First-principles data

- MoP (molybdenum phosphide) (space group P$\bar{6}$m2): GGA-PBEsol volume per atom 14.1 Å³/atom; vs experimental value: volume 14.35 Å³/atom (diffraction)
- CoPtPd$_2$Si$_4$ (cobalt platinum palladium silicide) (space group Pm), +1.5% uniaxial strain along [001]: r²SCAN electronic DOS in a window of about ±0.2 eV centered on the Fermi energy 0.251 states/eV per atom
- Ge1 Hf1 N4 Pb2 (space group Cm), +1% uniaxial strain along [100]: GGA-PBE theoretical band gap E$_g$ 1.84 eV
- As1 In2 Sb1 (space group P$\bar{4}$m2): GGA-PBE G$_{Hill}$ 21.62 GPa, Hill Young's modulus E$_H$ 55.35 GPa, elastic modulus C$_{11}$ 75.09 GPa, elastic modulus C$_{12}$ 18.83 GPa, elastic modulus C$_{13}$ 32.02 GPa, elastic modulus C$_{33}$ 61.32 GPa
- In$_2$GaAlO$_6$ (indium gallium aluminum oxide) (space group Cm), -1% biaxial strain in the (001) plane: LAK conduction-band effective mass 0.27 m₀
- MgZnO$_2$ (magnesium zinc oxide) (space group P4/mmm), +1.5% biaxial strain in the (001) plane: GGA-PBEsol static dielectric constant ε$_0$ 18.6
- Hf3TiO8 (space group P4/mmm), at 20 GPa: GGA-PBE relative volume change -6.677 %
- YHf2Ta (space group Pmm2), -2.4% biaxial strain in the (001) plane, other dimensions held: DFT-LDA electronic DOS in a window of about ±0.2 eV centered on the Fermi energy 1.040 states/eV per atom
- Ge1 O3 Sr1 (space group R32), at 20 GPa: rigid-ion Morse (force field) lowest zone-center optical phonon frequency (negative if imaginary) 63.97 cm^-1
- Tl$_2$Ti$_3$MnO$_9$ (thallium titanium manganese oxide) (space group C2/m): PBE+U ΔH$_f$ -2.66 eV per atom
- MgZn7O8 (space group Cm), +2% uniaxial strain along [100]: PET-OMat-S+D3(BJ) (machine-learned potential) volume per atom 12.2 Å³/atom
- Li-Mg-Pt-Ni compound Li$_2$Mg$_4$PtNi (space group R$\bar{3}$m): GGA-PBE electronic DOS in a window of about ±0.2 eV centered on the Fermi energy 0.420 states/eV per atom